DFT results

| crystal | symmetry | case | functional | remark | computed bandgap [eV] | lab value |
|---|---|---|---|---|---|---|
| RuPtAuCu | Pmm2 | (110) surface, 9.0 Å film | r²SCAN | - | 0.00 | - |
| zirconium titanate | P2/c | - | PBE0 | - | 5.02 | ZrTiO4 (alloy, Pbcn): band gap 3.65 eV (diffuse reflectance at room temperature) |
| Sb4Se3Te3 | C2/m | - | rSCAN | - | 0.00 | Sb2Se1.5Te1.5 (alloy): optical gap 0.09 eV (optical properties) |
| GeSiW | Cmmm | (010) face, 12.0 Å film | GGA-PBEsol | - | 0.00 | - |
| Al3As2Ga2In3P6 | P1 | - | PBE0@PBE | - | 2.53 | - |
| PtAu | P4/mmm | - | SCAN | - | 0.00 | Au0.5Pt0.5 (alloy): band gap 0 eV (metallic, no gap) |
| molybdenum sulfoselenide | Pm | - | GW (G₀W₀@PBE) | - | 1.16 | MoSeS (P3m1): optical gap 1.68 eV (film, 1 layer, photoluminescence) |
| BiI2LaO2 | P4mm | atomically thin sheet, 3 layers | PBE+D3(BJ) | - | 0.87 | - |
| boron nitride | P-6m2 | atomically thin sheet, 2 layers | HSEsol | - | 5.75 | BN (P-6m2): optical gap 6.15 eV (nanostructure, 1 layer, 4 K, deep-UV reflectance contrast) |
| monoclinic silver orthovanadate | - | - | GGA-PBE | - | 0.86 | - |
| AlO6ScY2 | R3 | - | GW (G₀W₀@PBEsol) | - | 6.79 | - |
| KNa2Cl3 | Immm | (010) surface, 11.8 Å film | HSE | - | 6.23 | - |
| L12 Pd3Sn | - | (111) face, 4.7 Å film | HSE | - | 0.00 | - |
| CoSiTi | P-62m | - | SCAN | - | 0.00 | - |
| HfTi | C2/m | - | GGA-PBEsol | - | 0.00 | - |
| CdMnSSe | R3m | (11-20) face, 7.6 Å film | GGA-PBE | not the ground state | 0.00 | - |